Computed values

formula & symmetry & case & method & remark & cell volume per atom [Å^3/atom] & experimental value \\
\hline
WO3 & P4/nmm & - & PET-OMat-S (machine-learned potential) & - & 14.3 & volume = 13.83 Å³/atom (diffraction) \\
In$_{6}$PSb$_{5}$ & Pmm2 & - & PET-OMat-S (machine-learned potential) & - & 34.7 & - \\
Rb2PdF6 & P-3m1 & - & PBEsol & - & 16.2 & Rb2PdF6 (Fm-3m): volume = 17.48 Å³/atom (diffraction) \\
HgZnTe$_{2}$ & I$\bar{4}$2d & at 4.5 GPa & r²SCAN+D4+SOC & - & 28.8 & - \\
MgWRh$_{2}$ & P4/mmm & +3% biaxial strain in the (100) plane & PET-OMAD-S (machine-learned potential) & - & 15.3 & - \\
MnCo$_{2}$Al & Fm$\bar{3}$m & - & LDA & - & 10.8 & - \\
TaNb$_{2}$P$_{3}$ & I4$_{1}$md & - & HSE06 & - & 15.6 & - \\
Mg2Pd3Sb & P-3m1 & - & LDA & - & 16.0 & - \\
SnGe$_{2}$SiTe$_{8}$ & P$\bar{4}$ & - & r2SCAN & doubtful: it relaxed to a cell whose proportions differ from the given one's by over 8% & 36.9 & - \\
YFAt$_{2}$ & Cm & - & rVV10 & - & 30.1 & - \\
InAl$_{2}$BP$_{4}$ & R3m & at 16 GPa & PET-OMat-S (machine-learned potential) & - & 17.1 & - \\
Pb$_{4}$HgSe$_{2}$Te$_{3}$ & R3m & - & r²SCAN+rVV10 & - & 30.8 & - \\
KHBr$_{2}$ & I4/mcm & - & r²SCAN+D3(BJ) & - & 26.7 & - \\
HgSn$_{4}$S$_{5}$ & R$\bar{3}$m & - & r2SCAN & - & 23.8 & - \\
VSn & I4/mmm & - & PET-OMAD-S (machine-learned potential) & - & 18.8 & - \\
AcZn$_{2}$PAs$_{3}$N & Cm & - & PBEsol & - & 20.6 & - \\